In the lab, Nb3Se5Cl7 (P21/m) shows a band gap of 1.49 eV (monoclinic, 300 K). Nb3Se5Cl7 in P21/m was studied in HSE06+D3, where its calculated least direct gap equals 2.04 eV.
In the lab, MgV2O6 (C2/m) shows a volume of 11.28 Å³/atom (diffraction). brannerite-type MgV2O6 was studied in r2SCAN, where its volume equals 11 Å³/atom.